First-principles data

Task: estimate the HSE06+D3 result for cinnabar-type HgSe.
Answer: mean atomic volume 25.0 Å³/atom
In the lab, HgSe (F-43m) shows a volume of 28.15 Å³/atom (diffraction).

Task: estimate the r2SCAN meta-GGA result for WOsB4 [Pmmn].
Answer: mean atomic volume 9.2 Å³/atom

Q: What does r2SCAN meta-GGA give for TaNbC [P3m1]?
A: The mean atomic volume is 14.0 Å³/atom.

Task: estimate the r²SCAN+U+rVV10 result for CuMg2O3 [Immm].
Answer: mean atomic volume 9.3 Å³/atom

Task: estimate the r2SCAN meta-GGA result for NdZnAsO [P4/nmm].
Answer: mean atomic volume 18.4 Å³/atom

Q: What does r²SCAN+D4 give for V2W3O14 [R-3m]?
A: The mean atomic volume is 13.9 Å³/atom.

Q: What does r²SCAN+rVV10 give for Zr6TaIn3C6Bi2 [P2/m]?
A: The mean atomic volume is 17.7 Å³/atom.

Q: What does r²SCAN+rVV10 give for ordered Mg0.5Zn0.5Se [Pna2_1]?
A: The mean atomic volume is 24.2 Å³/atom.

Q: What does DFT (PBEsol) give for Nd5NSe4 [C2/m]?
A: The mean atomic volume is 23.8 Å³/atom.

Task: estimate the r²SCAN+rVV10 result for Th2NiPtSn2 [P-4m2].
Answer: mean atomic volume 24.6 Å³/atom

Q: What does r2SCAN meta-GGA give for RhCuAl2 [P4/mmm]?
A: The mean atomic volume is 13.1 Å³/atom.

Task: estimate the HSE06 hybrid DFT result for Hg7Si12O24 [P6/mmm].
Answer: mean atomic volume 21.1 Å³/atom

Task: estimate the r2SCAN meta-GGA result for HfNiH3 [Cmcm].
Answer: mean atomic volume 7.6 Å³/atom

Q: What does r2SCAN meta-GGA give for Hf4Ta4GeSi8As3SeS3 [P4mm]?
A: The mean atomic volume is 16.6 Å³/atom.

Task: estimate the r²SCAN+rVV10 result for UO2(SeO3) [P2_1/m].
Answer: mean atomic volume 14.8 Å³/atom
Experimentally, UO2(SeO3) (P21/m) has a volume of 15.22 Å³/atom (diffraction).

Q: What does r²SCAN+rVV10 give for NaDyS2 [R-3m]?
A: The mean atomic volume is 22.2 Å³/atom.

Q: What does r2SCAN meta-GGA give for Ca9Nb2O9 [I4/mmm]?
A: The mean atomic volume is 14.4 Å³/atom.

Q: What does B3LYP give for Sn12Ge11TeO48 [P-1]?
A: The mean atomic volume is 11.1 Å³/atom.

Task: estimate the r²SCAN+U result for FeIrTa2O8 [Imm2].
Answer: mean atomic volume 11.3 Å³/atom

Q: What does r2SCAN meta-GGA give for ordered In0.5Ga0.5Te [Cm]?
A: The mean atomic volume is 34.8 Å³/atom.

Task: estimate the r²SCANh result for Ag16Hg8PdGe8S31 [P1].
Answer: mean atomic volume 22.9 Å³/atom

Task: estimate the r2SCAN meta-GGA result for VCo3Si4 [R3].
Answer: mean atomic volume 11.4 Å³/atom

Task: estimate the r2SCAN meta-GGA result for BaSrZrNbO6 [F-43m].
Answer: mean atomic volume 14.0 Å³/atom

Task: estimate the r2SCAN meta-GGA result for Cs2Hf4Zr2C3O6 [P2_1/c].
Answer: mean atomic volume 15.8 Å³/atom